Computed values

At the PBE+U level, Pb₂CoGe₂O₇ [P4̄2₁m, No. 113] shows a highest spin magnetic moment among all atomic sites of 2.700 μ_B. According to r2SCAN, CrVO4-type PVO4 [Cmcm] (-1.5% biaxial strain in the (001) plane) has a highest spin magnetic moment among all atomic sites of 1.887 μ_B, an energy relative to the unstrained structure of 4.591 meV atom⁻¹ and an average of the two in-plane principal stresses (tension taken as positive) of -4.178 GPa. When unstrained PVO4 (Cmcm) is measured, the ordered moment is 0.8 μB (for V, 2 K, neutron powder diffraction). At the HSE06 level, VSn₂S₆ [P3̄m1, No. 164] (+1.5% uniaxial deformation along [0001]) shows a highest spin magnetic moment among all atomic sites of 1.194 μ_B. At the PBE+U level, Fe2CrSi2O8 [P-1] shows a highest spin magnetic moment among all atomic sites of 4.320 μ_B.